First-principles data

LaRu2As2 [I4/mmm, tetragonal] was studied in WC, where its calculated band gap equals 0.00 eV. Experimentally, LaRu2As2 (I4/mmm) has a band gap of 0 eV (a metal, no gap).